First-principles data

anticotunnite Li₂O by DFT-HSE06 => wavenumber of the most intense infrared band (HSE06) 296 cm⁻¹, IR intensity of the strongest mode (HSE06) 371 km/mol per formula unit, ΣI_IR/V (all modes, HSE06) 64.66 km/mol per Å³, HSE06 intensity of the strongest IR band as a share of the total IR intensity 25 %, HSE06 maximum zone-center phonon frequency without the non-analytical term correction 688 cm⁻¹; vs measured: Li2O (antifluorite, Fm-3m): highest zone-centre phonon 520 cm⁻¹ (powder, Raman spectroscopy)
Ag2SiF6 [C2/m] by DFT-HSE06 => computed bandgap 4.5 eV